DFT results

| compound | space group | case | measured | method | computed min. direct gap [eV] |
|---|---|---|---|---|---|
| 2H-tin disulfide | - | 2D sheet, 1 layer | bulk SnS2 (P-3m1): smallest direct gap 2.88 eV (optical measurement) | HSE06@PBE | 2.668 |
| ordered WS₁.₅Se₀.₅ | Cm, monoclinic | - | - | HSE06@PBE | 2.043 |
| BiSbSeTe2 | R3m | sheet, 2 layers | - | optB88-vdW | 0.576 |
| In₅N₂P₃ | R3m, rhombohedral | (112̄0) facet, 7.8 Å film | - | r²SCAN | 0.922 |
| ordered Mg₀.₅Zn₀.₅Cl₂ | P2/m, monoclinic | 2D sheet, 1 layer | - | HSE06@PBE | 6.147 |
| Cd2SeTe | P3m1 | - | - | PBEsol | 0.242 |
| CdSnTe3 | R3m | (11-20) surface, 4.4 Å film | - | LDA | 1.134 |
| AlBN₂ | R3m, rhombohedral | (112̄0) facet, 4.3 Å film | - | PW91 | 0.978 |
| ordered Ga₀.₅Sc₀.₅N | R3m, rhombohedral | (112̄0) facet, 8.3 Å film | - | LDA | 1.661 |
| tetragonal silver gallium sulfide | - | - | band gap 2.55 eV (chalcopyrite) | PBE | 0.992 |
| Ba₂OS | P3m1, trigonal | (112̄0) facet, 4.6 Å film | - | LDA | 2.137 |
| TiSiO4 | Pmn21 | (100) surface, 8.5 Å film | - | HSEsol | 3.743 |
| alpha-gallium oxide | R3̄c, rhombohedral | - | smallest direct gap 5.3 eV (α (corundum)) | PBEsol | 3.005 |
| Sc₂F₃Br₃ | R3, rhombohedral | 2D sheet, 3 layers | - | PBE0+D3(BJ) | 3.674 |
| Zn₆SSe₅ | Cm, monoclinic | (010) facet, 18.1 Å film | - | HSE06@PBE | 2.524 |
| magnesium oxide | - | (001) slab, about 8 Å thick, with Zn for the outermost Mg | - | WC | 2.601 |
| Mo2Te3S | Cm | sheet, 2 layers | - | HSE06@PBE | 1.184 |
| HfSSe | P3m1, trigonal | 2D sheet, 4 layers | - | r²SCAN+rVV10 | 1.801 |
| brucite (H₂MgO₂) | - | 2D sheet, 4 layers | - | LDA | 4.001 |
| ordered Sn₀.₅Ge₀.₅O₂ | Cmmm, orthorhombic | - | - | HSE06 | 2.443 |
| wurtzite aluminum phosphide | P6₃mc, hexagonal | - | AlP (F-43m): smallest direct gap 3.6 eV (298 K, at zone centre) | GLLB-SC | 3.927 |
| aluminum nitride | - | (001) slab, about 8 Å thick | - | PW91 | 3.436 |
| Mg2SnSiN4 | I-4 | (100) surface, 4.7 Å film | - | optB88-vdW | 0.996 |
| GeBi₂Te₄ | R3̄m, rhombohedral | 2D sheet, 2 layers | bulk GeBi2Te4 (R-3m): band gap 0.18 eV | LDA | 0.475 |